Simulation summary

crystal, symmetry, method, remark, highest zone-center phonon [cm⁻¹], experiment
Mg5ZnSe6, C2/m, PBEsol, without LO-TO splitting, 323, -
sulphur, P3221, AM05, doubtful: it relaxed to a cell whose proportions differ from the given one's by over 8%; without LO-TO splitting, 488, "S (orthorhombic S8, Fddd): highest zone-centre phonon 470 cm⁻¹ (powder, Raman)"